Computed values

Experimentally, GaN (P63mc) has a band gap of 3.45 eV (298 K, direct). At the DFT-HSE06 level, B1 gallium nitride shows a computed direct gap E_g,dir of 4.097 eV. At the DFT-HSE06 level, Al7PAs2Sb4 (space group R3m, No. 160) shows a computed direct gap E_g,dir of 1.019 eV. According to HSEsol, Pb2Sn2HgS5 (space group Cm, No. 8) (+1% biaxial strain in the (001) plane) has a computed direct gap E_g,dir of 1.006 eV. According to RS-DDH, Rb2LaBiS4 (space group P2/m, No. 10) (at 1 GPa) has a computed direct gap E_g,dir of 3.165 eV. At the GW (G0W0 from PBE) level, SrNiSeO6 (space group P312, No. 149) (on the lattice of SrNiTeO6) shows a computed direct gap E_g,dir of 2.141 eV. At the DFT-HSE06 level, SnZnS2 (space group P63mc, No. 186) shows a computed direct gap E_g,dir of 1.927 eV and a hole conductivity effective mass (directional harmonic mean) of 0.607 m_0. According to DFT-HSE06, Cs4BiAsO5 (space group Cm, No. 8) has a computed direct gap E_g,dir of 3.686 eV and a median optical excitation energy of 9.342 eV. According to DFT-r2SCAN, CdGa4As4Se (space group R3m) (+2% uniaxial strain along [11-20]) has a computed direct gap E_g,dir of 0.589 eV. According to DFT (LDA), C14H16N2O6 (space group P-1, No. 2) (at 2 GPa) has a computed direct gap E_g,dir of 1.796 eV. Experiment gives CuBiS2 (Pnma) a band gap of 1.65 eV (approximate value). At the DFT-HSE06 level, CuBiS2 (space group I-42d, No. 122) shows a computed direct gap E_g,dir of 1.127 eV. According to TPSSh, LaY3Hf4O14 (space group R-3m) (-1.5% biaxial strain in the (0001) plane) has a computed direct gap E_g,dir of 4.600 eV. According to rVV10, Sn2H6Cl5SeTa (space group Cmc21, No. 36) has a computed direct gap E_g,dir of 2.196 eV. According to revPBE0, BaScAuTe3 (space group Cmcm, No. 63) (-0.8% biaxial strain in the (001) plane) has a computed direct gap E_g,dir of 1.792 eV. According to GW (G0W0 from HSE06), C2H6Mg (space group P21/c, No. 14) has a computed direct gap E_g,dir of 4.917 eV. In the lab, unstrained BaS (NaCl structure, Fm-3m) shows a smallest direct gap of 3.94 eV (2 K, at X). According to QSGW, rock-salt BaS (space group Fm-3m) (+1.6% biaxial strain in the (111) plane) has a computed direct gap E_g,dir of 4.278 eV. According to DD-PBE0, SiN2 (space group Pa-3) (+2.4% biaxial strain in the (001) plane, other dimensions held) has a computed direct gap E_g,dir of 7.218 eV. At the DFT-PBEsol level, PtPbH6 (space group R-3m, No. 166) shows a computed direct gap E_g,dir of 2.821 eV. At the HSE06+D3 level, C38H52N2Se2 (space group P-1, No. 2) shows a computed direct gap E_g,dir of 2.372 eV. According to r2SCANh, Ga2Al4P3As3 (space group P3m1, No. 156) has a computed direct gap E_g,dir of 2.378 eV. According to PBE0, Ba2La2O5 (space group P21/c, No. 14) (+1.5% biaxial strain in the (001) plane, other dimensions held) has a computed direct gap E_g,dir of 5.960 eV. At the HSE06+D3(BJ) level, Na2La2SbCl5 (space group I4/mmm, No. 139) (at 1 GPa) shows a computed direct gap E_g,dir of 0.328 eV. Experiment gives In0.8Ga0.2As (alloy, zinc blende, F-43m) a band gap of 0.56 eV (film, 77 K, photoluminescence). According to PBE0, In4GaAs5 (space group I-4, No. 82) has a computed direct gap E_g,dir of 1.047 eV. According to r2SCAN0, LiNbRhIn (space group F-43m, No. 216) (on the lattice of LiNbRhAl) has a computed direct gap E_g,dir of 2.319 eV. At the DFT-HSE06 level, In3GaPAs3 (space group P3m1, No. 156) (+1.5% biaxial strain in the (0001) plane) shows a computed direct gap E_g,dir of 0.486 eV. At the HSE06+D3(BJ) level, C34H42N6NiS4 (space group P-1, No. 2) (at 2 GPa) shows a computed direct gap E_g,dir of 1.300 eV. At the evGW0@r2SCAN level, Zn4S2SeTe (space group Pm, No. 6) (-1.6% biaxial strain in the (001) plane) shows a computed direct gap E_g,dir of 2.022 eV. At the DFT-PBEsol level, Yb4Sb2O (space group I4/mmm, No. 139) (remark: 4f levels left out) shows a computed direct gap E_g,dir of 0.702 eV. At the DFT-HSE06 level, CdSbP (space group C2) shows a computed direct gap E_g,dir of 1.312 eV. At the HSE12s level, C2N2S3 (space group Pnma, No. 62) (at 2 GPa) shows a computed direct gap E_g,dir of 3.832 eV and a hole conductivity effective mass (directional harmonic mean) of 2.050 m_0. At the DFT-HSE06 level, RbNa2Cu3P2 (space group R-3m, No. 166) shows a computed direct gap E_g,dir of 1.490 eV and a hole conductivity effective mass (directional harmonic mean) of 0.444 m_0. At the DFT-PBEsol level, Cs3Rb2CuBiSb (space group R3m, No. 160) (at 6 GPa) shows a computed direct gap E_g,dir of 1.111 eV. At the DFT-HSE06 level, CuC2N3 (space group Pnma) (remark: doubtful: it relaxed to a cell whose proportions differ from the given one's by over 8%) shows a computed direct gap E_g,dir of 4.728 eV.